Simulation summary

Task: estimate the OFR2 result for YSc2InN in #123 (ε_biax = +1.5% in the (100) plane).
Answer: volume 19.3 Å³ per atom

Task: estimate the AM05 result for Au4MnTe4 in #121.
Answer: net magnetic moment 0.44 μB per atom

Q: What does HSE06 give for hanawaltite (Hg7O3Cl2) (ε_biax = -2% in the (001) plane)?
A: The longest distance from O to its first shell of neighbours is 2.368 Å and the strain normal to the (001) plane is 3.445 %.

Task: estimate the r2SCAN result for 2H-AgAlO2.
Answer: mean electron effective mass 0.52 electron masses

Q: What does PBEsol give for Cs2Cd2AsBi in P4mm?
A: The lowest optical phonon at the zone centre (negative if imaginary) is 30.74 cm⁻¹.

Q: What does PET-OMAD-S (machine-learned potential) give for ZrNbPd2Si4 in #6?
A: The volume is 15.3 Å³ per atom.

Task: estimate the PBEsol result for CaInSbSe in #160.
Answer: formation energy -0.81 eV per atom

Task: estimate the MACE-MPA-0 (machine-learned potential) result for Cs2RbAsF6 in Fm-3m (+1.2% biaxial strain in the (110) plane).
Answer: energy relative to the unstrained cell 0.889 meV/atom and mean in-plane stress, positive in tension 0.519 GPa

Q: What does HSE06 give for UCd2O5 in #15 (ε_biax = +2% in the (001) plane)?
A: The calculated smallest direct gap is 3.849 eV and the hole mass (harmonic mean over directions) is 2.165 m_e.

Q: What does PBEsol give for Mg3Cd3S4Se2 in #156 (ε_biax = +3% in the (0001) plane)?
A: The hole mass (harmonic mean over directions) is 0.481 m_e, the energy relative to the unstrained cell is 11.15 meV/atom and the mean in-plane stress, positive in tension is 2.414 GPa.

Q: What does HSE06 give for Co4AgNi in P-6m2?
A: The density of states within about 0.2 eV of the Fermi level is 0.249 states/eV per atom, the spin polarisation near the Fermi level is -14.40 % and the largest spin moment on one atom is 2.276 μB.

Task: estimate the PBEsol result for ilmenite NiTiO3 in R-3 (-1% uniaxial strain along [0001]).
Answer: volume 9.8 Å³ per atom
Experimentally, unstrained NiTiO3 (R-3) has a volume of 10.08 Å³/atom (diffraction).